DFT results

- hexagonal V₂P in P6̄2m: r²SCAN volume 12.5 Å³/atom
- TiFe3N in P4/mmm: r²SCAN calculated band gap 0.00 eV
- monoclinic Cs₃InBr₆ in P2₁/c: PBE volume 44.5 Å³/atom
- orthorhombic Cs₂AuSb in Cmcm, start: HSE06: GW (G₀W₀@HSE06) calculated band gap 2.23 eV
- CsCl-type RuAl: r²SCAN volume 13.3 Å³/atom; vs lab value: volume 13.39 Å³/atom (diffraction)
- tetragonal LiCuSe in P4/nmm: HSE06 calculated band gap 2.02 eV
- orthorhombic K₂NiAs₂ in Cmcm, double counting: fixed, kelvin: 600: PBEsol+DMFT at 600 K with a fixed double counting magnetic ions' share of the states at the poorer edge of the gap by DMFT, taken as 0 if there is no gap or a wide band sets it 0.0 %
- triclinic CsTlLuF₅ in P1̄: PBE volume 20.5 Å³/atom
- hexagonal TaCr₂B₄P in P6̄m2: r²SCAN density 7.78 g/cm³, cohesive energy 5.91 eV/atom, states at Fermi level 0.26 per eV per atom
- monoclinic V₂F₅ in P2₁/c: r2SCAN+U calculated band gap 0.18 eV
- cubic ordered EuCd₀.₅Zn₀.₅ in Fm3̄m: r²SCAN energy of formation -0.33 eV/atom
- trigonal ordered Ga₀.₂₅Al₀.₇₅N in P3m1: r²SCAN energy of formation -1.38 eV/atom
- monoclinic CoGeAs in P2₁/c: r²SCAN (remark: the magnetic order is undecided) largest atomic moment 0.47 μB, magnetisation 0.00 T, size of the spin polarisation at Fermi level 0.0 %, lead of parallel spins over the best other order -0.2 meV per magnetic atom
- rhombohedral Na₈Pd₉Pb₃ in R3̄m: PBE density 6.85 g/cm³, energy above competing phases 45 meV/atom, cohesive energy 2.69 eV/atom, states at Fermi level 0.40 per eV per atom
- monoclinic NaNi₂AlO₆ in Cm, non-spin-polarized: r2SCAN+rVV10 volume 10.0 Å³/atom
- cubic Rb₂MnGeCl₆ in Fm3̄m: r2SCAN+U largest atomic moment 4.46 μB, magnetisation 0.00 T, lead of parallel spins over the best other order -7 meV per magnetic atom
- orthorhombic SrNdTi₂O₆ in Pmn2₁: PBE volume 12.2 Å³/atom
- rhombohedral BaZn(CO₃)₂ in R3̄: PBE0 volume 12.6 Å³/atom
- Na4SnS4 in P-421c: HSE06 calculated least direct gap 3.19 eV
- P4S5I2 in P1: r2SCAN+rVV10 density 2.79 g/cm³, energy above competing phases 88 meV/atom, cohesive energy 3.04 eV/atom
- Hg2OBr in C2/c: r2SCAN+D4 energy of formation -0.38 eV/atom
- monoclinic Pb₂MnO₂(AsO₄) in P2₁/m: r2SCAN+rVV10 largest atomic moment 3.16 μB, magnetisation 0.00 T, lead of parallel spins over the best other order -14 meV per magnetic atom
- orthorhombic Na₂MnO₄ in Cmcm, double counting: following, kelvin: 600: PBEsol+DMFT at 600 K magnetic ions' share of the states at the poorer edge of that gap 0.0 %
- monoclinic Ca₂RuRhIn₂ in P2₁/m, non-spin-polarized: r²SCAN shear modulus 27 GPa, Young's modulus 74 GPa
- tetragonal Mn₂Fe₃Al₃ in I4/mmm: r²SCAN volume 12.7 Å³/atom
- trigonal Li₂VO₂ in P3̄m1: r2SCAN+rVV10 density 3.76 g/cm³, energy above competing phases 108 meV/atom, cohesive energy 4.87 eV/atom
- tetragonal TlHgInTe₄ in I4̄: r2SCAN+rVV10 volume 35.4 Å³/atom
- orthorhombic AlRuO₄ in Pnc2: r²SCAN net moment 0.00 μB/atom
- cubic BaSrTiTcO₆ in F4̄3m: r2SCANh volume 12.5 Å³/atom
- monoclinic Na₂Cu₄S₃ in C2/m: PBE volume 16.9 Å³/atom; vs lab value: volume 16.50 Å³/atom (diffraction)
- monoclinic Ba₂Ca₄Br₉Cl₃ in Pm: PBE energy of formation -2.21 eV/atom
- tetragonal K₂NbI₄F₂ in I4/mmm: r²SCAN energy of formation -1.84 eV/atom